Simulation summary

## In4Se3S2 [No. 12], (201) face
r2SCAN+rVV10 results
E_vac − EF: 4.8 eV

## Er-Sc-Zr-Ru compound ErScZr2Ru4 [No. 123], (001) face
r2SCAN meta-GGA results
E_vac − EF: 2.6 eV

## Ba-Au-Ga compound Ba3Au4Ga4 [No. 71], (107) face
r2SCAN meta-GGA results
E_vac − EF: 3.1 eV

## tin telluride (SnTe3) [No. 123], (210) face
r2SCAN+rVV10 results
E_vac − EF: 4.5 eV

## Ta4GeC3 [No. 194], (10-10) face
r2SCAN+rVV10 results
E_vac − EF: 3.7 eV

## zirconium oxide (Zr3O2) [No. 167], (0001) face
r2SCAN meta-GGA results
E_vac − EF: 4.1 eV

## CaPr2YZn2 [P21/m], (10-1) surface
r2SCAN meta-GGA results
E_vac − EF: 2.9 eV

## Ru-Be compound RuBe3 [No. 139], (101) face
r2SCAN meta-GGA results
E_vac − EF: 4.8 eV

## Mo [Im-3m], (211) surface
r2SCAN meta-GGA results
E_vac − EF: 4.1 eV
observed: work function 4.36 eV ((211) face)

## yttrium carbide (Y3C2) [No. 164], (0001) face
r2SCAN+D4 results
E_vac − EF: 3.6 eV

## barium ruthenium oxide (BaRu2O8) [No. 12], (010) face
r2SCAN meta-GGA results
E_vac − EF: 5.9 eV

## MgHfNbN3 [Imm2], (010) surface
DFT (PBEsol) results
E_vac − EF: 2.5 eV

## yttrium niobium boride (YNbB4) [No. 55], (110) face
r2SCAN meta-GGA results
E_vac − EF: 3.8 eV

## hafnium copper silicide (HfCuSi) [No. 62], (210) face
DFT (PBEsol) results
E_vac − EF: 4.4 eV

## Sn3SbAs2 [No. 139], (110) face
r2SCAN+rVV10 results
E_vac − EF: 4.3 eV

## Sc2ZrN2Se [No. 164], (01-12) face
r2SCAN meta-GGA results
E_vac − EF: 2.6 eV

## magnesium tantalum nitride (MgTa3N4) [No. 194], (10-10) face
r2SCAN meta-GGA results
E_vac − EF: 4.2 eV

## sodium chloride (Na4Cl) [No. 166], (01-12) face
r2SCAN meta-GGA results
E_vac − EF: 2.6 eV

## Ba-Hg compound BaHg5 [No. 191], (10-12) face
DFT (PBEsol) results
E_vac − EF: 3.4 eV

## tantalum arsenide (Ta5As4) [No. 87], (120) face
r2SCAN+rVV10 results
E_vac − EF: 4.0 eV

## Ta-Os-Zn-Sn compound Ta2Os4ZnSn [No. 123], (111) face
r2SCAN meta-GGA results
E_vac − EF: 4.2 eV

## Ti5RhSb3 [P63/mcm], (11-22) surface
DFT (PBEsol) results
E_vac − EF: 4.1 eV

## indium niobium sulfide (InNbS2) [No. 187], (0001) face
r2SCAN meta-GGA results
E_vac − EF: 3.8 eV

## CoNiB2 [Amm2], (110) surface
r2SCAN meta-GGA results
E_vac − EF: 5.3 eV